Calculated properties

| compound | space group | case | measured | method | remark | result |
|---|---|---|---|---|---|---|
| MnBaP | P4/nmm, No. 129 | - | - | PBEsol | - | E_form -0.78 eV per atom |
| Ti5Se4 | I4/m | - | - | PBEsol | - | C33 171.8 GPa; C44 68.74 GPa; VRH Poisson's ratio 0.265; polycrystalline longitudinal elastic wave velocity v_l 5.289 km/s; isotropic aggregate V_S 2.991 km/s; θ_D from the mean sound velocity 381.3 K |
| ZnNaCsS₂ | C2/c, No. 15 | +3% uniaxial strain parallel to [100] | - | r2SCAN | - | directionally averaged hole effective mass (harmonic mean) 0.934 m_0; energy difference ΔE with respect to the unstrained lattice 1.174 meV atom⁻¹; uniaxial stress (tension positive) 0.542 GPa |
| In₅Au₃Ag₃Cu | P3m1, No. 156 | - | - | PET-OMat-S (machine-learned potential) | - | lowest optical phonon frequency at Γ (imaginary shown as negative) 21.13 cm-1 |
| RbAu2PSe4 | I222 | - | - | r2SCAN | - | directionally averaged hole effective mass (harmonic mean) 0.630 m_0 |
| CuAuAgIn | F-43m | on the lattice of PdAuAgIn | - | PBEsol | - | mean density of states in a window of roughly ±0.2 eV centred on E_F 0.269 states/eV per atom; mean magnitude of the group velocity on the Fermi surface 13.14 10⁵ m/s |
| Ga₄TeS₃ | C2/m, No. 12 | ordering with P1 symmetry, 50% of pairs unlike | - | r2SCAN+D3(BJ) | doubtful: it includes the strain energy of another functional's geometry | total energy with respect to the Cm-ordered phase -12.86 meV atom⁻¹ |
| Sn₆CO₂ | P3̄1m, No. 162 | - | - | PET-MAD-S 1.6 (machine-learned potential) | doubtful: it relaxed to a cell whose proportions differ from the given one's by over 8% | lowest optical phonon frequency at Γ (imaginary shown as negative) -292.8 cm-1 |
| SnInCa | P6₃/mmc, No. 194 | at 1.5 GPa | - | HISS | - | atomic volume 26.0 A^3/atom |
| NiPtBa₂O₆ | Fm3̄m, No. 225 | - | - | OFR2 | - | mean density of states in a window of roughly ±0.2 eV centred on E_F 0.534 states/eV per atom; spin polarization ratio near the Fermi energy -76.70 %; largest atomic spin magnetic moment 1.660 μ_B |
| MoCoGaC | P63mc | - | - | PBEsol | - | lowest optical phonon frequency at Γ (imaginary shown as negative) 79.03 cm-1 |
| ScCsSSe | R3m, No. 160 | - | - | r2SCAN | - | θ_D from the mean sound velocity 279.9 K |
| C₃H₃IO₂ | Cmce, No. 64 | - | volume 13.97 Å³/atom (213 K, diffraction) | r2SCAN+rVV10 | - | atomic volume 13.0 A^3/atom |
| Zn₂Cd₂MgO₅ | P1, No. 1 | (001) in-plane biaxial strain of -2% | - | HSE06 | - | computed band-gap energy 1.93 eV |
| MgCa₂O₃ | P3̄m1, No. 164 | - | - | mBEEF | - | E_form -3.03 eV per atom |
| FePdS2 | P-6m2 | - | - | PET-OMat-S (machine-learned potential) | - | atomic volume 15.5 A^3/atom |
| Pd₃TeSSe₄ | P3m1, No. 156 | (0001) in-plane biaxial strain of +0.5% | - | r2SCAN+D3(BJ) | - | computed band-gap energy 0.00 eV |
| AgIrHf | Cmcm, No. 63 | in the unit cell of HfIrCu | - | r2SCAN+rVV10 | - | mean density of states in a window of roughly ±0.2 eV centred on E_F 0.372 states/eV per atom |
| Cu₄Ag₃Pt | Pmm2, No. 25 | - | - | PET-OMat-S (machine-learned potential) | - | G_Hill 37.28 GPa; Young's modulus (Voigt–Reuss–Hill average) 101.9 GPa; VRH Poisson's ratio 0.366; polycrystalline longitudinal elastic wave velocity v_l 4.002 km/s; isotropic aggregate V_S 1.839 km/s; θ_D from the mean sound velocity 252.7 K |
| Cu₂NiCo₂ | C2/m, No. 12 | +1% uniaxial strain parallel to [010] | - | PBEsol+DMFT | - | max. long-lived d moment (PM state) 1.019 μ_B; max. instantaneous d moment 1.647 μ_B; quasi-particle mass in units of the bare band mass 2.671 |
| NbCu7 | Fm-3m | - | - | PET-OMat-S (machine-learned potential) | - | K_0 137 GPa |
| MoFeCa₂O₆ | Fm3̄m, No. 225 | - | - | r2SCAN | - | ρ 4.606 g/cm^3; mean NN distance 2.093 angstrom; cell length a 7.791 angstrom; average of the 12 shortest interatomic distances from the Ca site 2.755 angstrom |
| Al₃Ru₂La₃ | C2/m, No. 12 | - | - | PBEsol | - | θ_D from the mean sound velocity 263.3 K |
| InNi₃Sc₄ | R3̄m, No. 166 | in the unit cell of Sc₄Pd₃In | - | HSE06 | - | C33 111.0 GPa; C44 34.23 GPa; VRH Poisson's ratio 0.344; polycrystalline longitudinal elastic wave velocity v_l 4.305 km/s; isotropic aggregate V_S 2.097 km/s; θ_D from the mean sound velocity 262.4 K |
| Mo₂VSe₂Te₄ | P3m1, No. 156 | - | - | HSE06 | - | largest atomic spin magnetic moment 1.501 μ_B |
| PbCl2-type cadmium fluoride | - | (010) in-plane biaxial strain of +3% | - | BEEF-vdW | doubtful | directionally averaged hole effective mass (harmonic mean) 6.493 m_0 |
| NaHO | P4/nmm, No. 129 | - | NaHO (P21/m): volume 10.98 Å³/atom (diffraction) | rev-vdW-DF2 | - | atomic volume 10.8 A^3/atom |
| sulfur | C222₁, No. 20 | - | S (Fddd): band gap 2.5 eV | rev-vdW-DF2 | - | computed band-gap energy 1.68 eV |
| Mo4AuGeC2 | P-6m2 | -2.4% uniaxial strain along [11-20] | - | HSE06 | - | atomic volume 13.3 A^3/atom |
| Zr₃Ca₄O₁₀ | I4/mmm, No. 139 | - | - | r2SCAN | - | computed direct gap E_g,dir 4.020 eV |
| Ga₂HgFeSr | P4/mmm, No. 123 | - | - | r2SCAN | not the ground state; doubtful | E_form -0.16 eV per atom |
| Sn₂MgSb₂ | R3̄m, No. 166 | - | - | HSE06 | - | computed band-gap energy 0.00 eV |